formula	space group	system	method	remark	result	observed
PrMo6Se8	R-3, No. 148	-	r2SCAN	-	heat of formation -0.86 eV/atom	-
La2NiRuGe2	P-4m2	-	r2SCAN	the magnetic order is undecided	magnetic moment per atom 0.09 μB per atom	-
La5Sn3Se	P6_3/mcm, No. 193	(11-22) slab	r²SCAN+rVV10	-	surface formation energy 0.97 J/m2	-
chalcopyrite MgSiP2	I-42d	-	r2SCAN	-	clamped-ion permittivity ε∞ computed with the r2SCAN functional 7.71	electronic permittivity 7.423 (single crystal, in the basal plane, ellipsometry)
Ba4Sr4Ca4H5F19	P3m1, No. 156	(02-21) slab	r2SCAN	-	surface formation energy 0.33 J/m2	-
Lu2Bi2Hf3O12	P-1, No. 2	-	HSE06 with spin-orbit coupling	-	calculated energy gap 3.72 eV	-
NaTa2N3	P6_3/mmc, No. 194	-	r2SCAN	-	bulk modulus 161 GPa	-
BaPd3Si	Imma	-	r2SCAN	-	modulus of rigidity (G) 27 GPa; Young's modulus E 74 GPa	-